DFT results

Within PET-OMAD-S (machine-learned potential), AlGaSe3 [R3c, #161] is found to have a ΔH_f of -0.6 eV/atom.
The (001) surface plane of AgLuSe2 [P2_12_12_1, #19] (d_slab = 13.4 Å) was studied in r2SCAN meta-GGA, where its E_vac − E_VBM equals 6.1 eV.
TeO3 [R-3c] was studied in DFT (PBE), where its cell volume per atom equals 12 Å³/atom. In the lab, it shows a volume of 11.35 Å³/atom (diffraction).
A sheet of BiSbSe2Te [R3m] (1 layer) was studied in DFT-LDA (remark: doubtful), where its E_vac − E_VBM equals 5.4 eV.
Co2FeMo3B3 [Amm2, #38] was studied in MACE-MPA-0 (machine-learned potential), where its ΔH_f equals -0.4 eV/atom.
Within DFT (PBE), a (0001) film of MgO (about 11 Å thick) is found to have a unit-cell edge length a of 3.522 Å, a mean nearest-neighbor separation of 2.034 Å and an out-of-plane distance between the outermost atoms of 8.520 Å.
P replacing Se in a sheet of ferrous selenide (FeSe) (5.56% P-doped) was studied in DFT-LDA (remark: doubtful), where its average DOS within approximately ±0.4 eV of the Fermi level equals 0.763 states/eV per atom.
Within DFT-LDA, the (110) surface plane of Au4Ti [I4/m, #87] (d_slab = 13.6 Å) is found to have an average DOS within approximately ±0.2 eV of the Fermi level of 0.520 states/eV per atom.
Within DFT (PBEsol), hexagonal close-packed aluminum is found to have a unit-cell edge length a of 2.845 Å, a length of lattice vector c of 4.672 Å, a ρ_calc of 2.737 g/cm^3, a mean nearest-neighbor separation of 2.845 Å and an Al–neighbour distance averaged over the 12 closest atoms of 2.850 Å. In experiments on Al (phase not stated), the density is 2.7 g/cm³ (293 K, cubic).
Within PET-OMat-S (machine-learned potential), the neutral Ga vacancy (site 1 of 2) in Ga3InN2As2 [Amm2, #38] (32-atom supercell, referenced to the pure elements) is found to have a formation energy E_f of 1.2 eV.
Within DFT (PBE), the (100) surface plane of Ru2TaScSi2 [Pmn2_1, #31] (d_slab = 8.0 Å) is found to have a workfunction of 4.3 eV.
Within r2SCAN meta-GGA, the (110) surface plane of HgPt2Fe [P4/mmm, #123] (d_slab = 8.1 Å) is found to have a calculated band gap E_g of 0.0 eV.
The (10-10) surface plane of IrMn3 [P6_3/mmc, #194] (d_slab = 4.4 Å) was studied in DFT (PBEsol) (remark: doubtful), where its surface formation energy equals 3.2 J m⁻².
The (010) surface plane of AlAgSeTe [Cc, #9] (d_slab = 4.4 Å) was studied in DFT (PBE), where its E_vac − E_VBM equals 5.9 eV.
Within DFT-LDA, the (11-20) surface plane of cadmium germanium nitride (CdGeN2) [R3m, #160] (d_slab = 10.0 Å) is found to have an E_vac − E_VBM of 5.4 eV.
Within optB88-vdW, a sheet of W2S3Se [C2/m] (2 layers) is found to have an E_vac − E_VBM of 5.7 eV.